Simulation summary

* zinc-blende mercury selenide [F4̄3m, no. 216], +2% (110) biaxial strain: DFT-PBEsol (remark: without LO-TO splitting) highest zone-center phonon 121 cm-1 [experimental value: unstrained HgSe (F-43m): highest zone-centre phonon = 132 cm⁻¹ (far-infrared reflectivity)]
* La₂FeAlO₆ [I4/m, no. 87], +1.5% (001) biaxial strain: SevenNet-0 (machine-learned potential) (remark: not the ground state; without LO-TO splitting) highest zone-center phonon 681 cm-1
* Pd3Cu2Ge [Cmmm], -2% uniaxial strain along [010]: DFT-r2SCAN (remark: without LO-TO splitting) highest zone-center phonon 219 cm-1
* Cu₂In₂SO₃ [Cm, no. 8]: SevenNet-0 (machine-learned potential) (remark: without LO-TO splitting) highest zone-center phonon 556 cm-1
* TlCuTe [P4/nmm]: r²SCAN+rVV10 (remark: without LO-TO splitting) highest zone-center phonon 137 cm-1
* NbRuBi [F-43m]: DFT-PBEsol (remark: without LO-TO splitting) highest zone-center phonon 212 cm-1
* NaAgLiSb [P6₃mc, no. 186]: DFT-PBEsol (remark: without LO-TO splitting) highest zone-center phonon 333 cm-1
* Pd₃Bi [Pmmn, no. 59], in the unit cell of Pd₃Sn: DFT-r2SCAN (remark: without LO-TO splitting) highest zone-center phonon 203 cm-1